Calculated properties

- Cu$_2$S$_2$Te$_2$V [Cmm2]: rVV10 volume per atom 25 Å³ per atom
- Au$_4$Ba$_2$GaIn$_2$Zn [C222]: r²SCAN+SOC volume per atom 25 Å³ per atom
- ScIn2AlN4 [Amm2], at 8 GPa: DFT (PBEsol) volume per atom 13 Å³ per atom
- Hf$_2$TaAl intermetallic [P4/mmm]: DFT (PBEsol) volume per atom 19 Å³ per atom
- SnSSe [P63mc]: r²SCAN+D3(BJ) volume per atom 25 Å³ per atom
- titanium niobium aluminum carbide (Ti$_5$NbAl$_2$C$_4$) [P3m1]: DFT (PBEsol) volume per atom 13 Å³ per atom
- S$_2$SeZn$_3$ [Immm]: vdW-DF3-opt2 volume per atom 17 Å³ per atom
- platinum silicide (PtSi) [Pm$\bar{3}$m]: DFT-LDA volume per atom 14 Å³ per atom; vs observed: PtSi (Pnma): volume = 14.79 Å³/atom (diffraction)